Simulation summary

When tetragonal ZrSiSe4 in I41/amd is calculated with HSE06, the density is 4.872 g/cm³, the mean distance to the nearest neighbour is 2.348 Å, the lattice constant a is 8.723 Å, the lattice constant c is 7.799 Å and the mean distance from the Se site to its first shell of neighbours is 2.259 Å. We ran PET-OMat-S (machine-learned potential) on L12 Mn3Ge in Pm-3m and found that its formation energy is -0.14 eV per atom. When rhombohedral SnTl4Se8 in R3m (-1.5% uniaxial strain parallel to [0001]) is calculated with SCAN+rVV10, the energy relative to the unstrained cell is 1.128 meV/atom and the uniaxial stress, positive in tension is -0.796 GPa. When double perovskite CoCa2TeO6 (in the ferromagnetic phase) is calculated with r2SCAN, the lattice constant a is 5.442 Å, the lattice constant b is 5.604 Å, the lattice constant c is 9.410 Å, the density is 5.122 g/cm³, the mean distance to the nearest neighbour is 2.027 Å and the β of the conventional cell is 125.0 °. When CoCa2TeO6 (P21/c) is measured, a = 5.457 Å (295 K, X-ray and neutron powder diffraction, on the paper's own axes).